Within r2SCAN meta-GGA, Sr2HfRuO6 [I4/m, tetragonal] is found to have a DOS near E_F (about ±0.2 eV) of 0.286 states/eV per atom, a spin polarisation near the Fermi level of -100 % and a maximum atom-resolved spin moment of 1.450 μB.
tetragonal SRO [I4/mcm, tetragonal] ((001) plane strained biaxially by +1.5%, remaining dimensions unchanged) was studied in DFT (PBEsol), where its DOS near E_F (about ±0.2 eV) equals 0.563 states/eV per atom, its spin polarisation near the Fermi level equals -20.70 %, its maximum atom-resolved spin moment equals 1.121 μB, its E(ε) − E(0) equals 6.241 meV per atom and its average in-plane normal stress (+ tensile, − compressive) equals 5.771 GPa. Measurements on SrRuO3 (Pnma) find an ordered moment of 1.4 μB (for Ru, at a low temperature, by neutron diffraction, on a powder).